trigonal CrTa2Ge3C6 (P3m1, #156) | HISS | density of states within about 0.4 eV of the Fermi level: 0.142 states/eV per atom | spin polarisation near the Fermi level: 22.41 % | largest spin moment on one atom: 2.570 μB
cubic Ir3Fe (Pm-3m, #221) | BEEF-vdW | density of states within about 0.4 eV of the Fermi level: 1.080 states/eV per atom | largest spin moment on one atom: 2.471 μB
orthorhombic AlPdLa (Pnma, #62), constrained to the GdPdAl lattice | DFT-HSE06 | density of states within about 0.4 eV of the Fermi level: 0.303 states/eV per atom
orthorhombic Sc3YSb3Te (Amm2, #38) | DFT-PBEsol | density of states within about 0.4 eV of the Fermi level: 0.346 states/eV per atom
C12H36Br2P4Tc (I-42m), at 1 GPa | rev-vdW-DF2 | density of states within about 0.4 eV of the Fermi level: 0.061 states/eV per atom | spin polarisation near the Fermi level: -67.90 % | largest spin moment on one atom: 0.778 μB
trigonal Ni4Pt3Ge4 (P3m1, #156), +2.4% strain along the [0001] axis, no transverse cell relaxation | DFT-PBEsol | density of states within about 0.4 eV of the Fermi level: 0.465 states/eV per atom | energy relative to the unstrained cell: 3.896 meV/atom | uniaxial stress, positive in tension: 3.841 GPa
Cu9In2Ge (P4/mmm), +2% biaxial strain in the (110) plane, other dimensions held | HISS+SOC | density of states within about 0.4 eV of the Fermi level: 0.252 states/eV per atom | energy relative to the unstrained cell: 8.765 meV/atom | mean in-plane stress, positive in tension: 4.823 GPa
La5Zn3 (P63/mcm) | DFT-r2SCAN | density of states within about 0.4 eV of the Fermi level: 1.214 states/eV per atom
monoclinic Cu5Cr (C2/m, #12) | PBEsol+SOC | density of states within about 0.4 eV of the Fermi level: 0.491 states/eV per atom | largest spin moment on one atom: 3.123 μB | largest orbital moment on one atom, in size: 0.015 μB
orthorhombic Fe13Ba2O22 (Cmce, #64) | DFT-r2SCAN | density of states within about 0.4 eV of the Fermi level: 0.244 states/eV per atom | spin polarisation near the Fermi level: 4.51 % | largest spin moment on one atom: 4.027 μB
η-manganese(II) nitride, alternating spin-up and spin-down (100) planes | DFT-PBEsol | density of states within about 0.4 eV of the Fermi level: 0.644 states/eV per atom | largest spin moment on one atom: 2.601 μB | energy relative to the ferromagnetic start: -151.3 meV per Mn atom; vs lab value: Mn3N2 (I4/mmm): ordered moment = 3.4 μB (for Mn, 11 K, neutron powder diffraction)
spinel Ni2MgO4 | DFT-r2SCAN | density of states within about 0.4 eV of the Fermi level: 0.456 states/eV per atom | spin polarisation near the Fermi level: 99.95 % | largest spin moment on one atom: 0.956 μB
tetragonal Pd6RhCr (P4/mmm, #123), ε_biax = -3% in the (110) plane | r2SCAN+rVV10 (remark: doubtful) | density of states within about 0.4 eV of the Fermi level: 1.311 states/eV per atom | largest spin moment on one atom: 3.335 μB
monoclinic Hg3ZnP8 (C2/m, #12) | rVV10 | density of states within about 0.4 eV of the Fermi level: 0.179 states/eV per atom
U3Si (I4/mcm) | mBEEF | density of states within about 0.4 eV of the Fermi level: 1.974 states/eV per atom
tetragonal Cu2PuSi2 (I4/mmm, #139) | DFT-r2SCAN | density of states within about 0.4 eV of the Fermi level: 0.699 states/eV per atom | largest spin moment on one atom: 4.893 μB
monoclinic tin ditelluride (SnTe2) (P21/c, #14) | rev-vdW-DF2 | density of states within about 0.4 eV of the Fermi level: 0.284 states/eV per atom
CrAu2 (I4/mmm), -1.2% uniaxial strain along [001] | DFT-HSE06 | density of states within about 0.4 eV of the Fermi level: 0.270 states/eV per atom | largest spin moment on one atom: 3.923 μB
Ta3Nb4Fe (P4/mmm), no spin | DFT-PBEsol | density of states within about 0.4 eV of the Fermi level: 1.083 states/eV per atom | energy relative to the ferromagnetic start: 38.21 meV per Fe atom
triclinic W2Nb2CN2 (P1, #1) | DFT-PBEsol | density of states within about 0.4 eV of the Fermi level: 0.353 states/eV per atom | energy relative to the Imm2 order: -15.96 meV/atom
cubic Ru2Mg2O7 (Fd-3m, #227) | r2SCAN-L | density of states within about 0.4 eV of the Fermi level: 0.678 states/eV per atom
rhombohedral Pb3Si13 (R3m, #160), under 2 GPa pressure | DFT-r2SCAN | density of states within about 0.4 eV of the Fermi level: 0.129 states/eV per atom
rhombohedral TaLu6O12 (R-3, #148), ε_biax = -3% in the (0001) plane | vdW-DF2 | density of states within about 0.4 eV of the Fermi level: 0.422 states/eV per atom
orthorhombic NbSi (Cmmm, #65) | DFT-r2SCAN | density of states within about 0.4 eV of the Fermi level: 0.484 states/eV per atom
tetragonal AlAg6Co (P4/mmm, #123), ε_biax = +1.5% in the (001) plane | TM | density of states within about 0.4 eV of the Fermi level: 0.394 states/eV per atom | largest spin moment on one atom: 1.849 μB
orthorhombic Al2CuIr2MnZr2 (Fmm2, #42), ε_biax = +0.75% in the (100) plane | DFT-PBEsol | density of states within about 0.4 eV of the Fermi level: 0.540 states/eV per atom | energy relative to the unstrained cell: 1.538 meV/atom | mean in-plane stress, positive in tension: 2.301 GPa
tetragonal Al6PtIrRh4 (P4/mmm, #123) | AM05 | density of states within about 0.4 eV of the Fermi level: 0.313 states/eV per atom
orthorhombic BiIn2IrO8 (Cmmm, #65), ε_biax = +0.8% in the (001) plane | BEEF-vdW | density of states within about 0.4 eV of the Fermi level: 0.207 states/eV per atom | spin polarisation near the Fermi level: 20.36 % | largest spin moment on one atom: 1.002 μB
hexagonal Al2Cu3Ti (P63/mmc, #194) | HSE12+SOC | density of states within about 0.4 eV of the Fermi level: 0.332 states/eV per atom
monoclinic Ga2AlZr6N3 (C2/m, #12) | GAM | density of states within about 0.4 eV of the Fermi level: 0.391 states/eV per atom
Ti6MoCo5 (Immm) | DFT-r2SCAN | density of states within about 0.4 eV of the Fermi level: 0.565 states/eV per atom | spin polarisation near the Fermi level: 53.76 % | largest spin moment on one atom: 1.323 μB
tetragonal Zn4AuAgPd6 (I4/mmm, #139) | r2SCAN+rVV10 | density of states within about 0.4 eV of the Fermi level: 0.230 states/eV per atom